Ce2Ni3Si5 (Ibam): calculated and measured properties

Band gap. Measurements give 0 eV (a metal, no gap). Calculations give 0.00 eV with r²SCAN.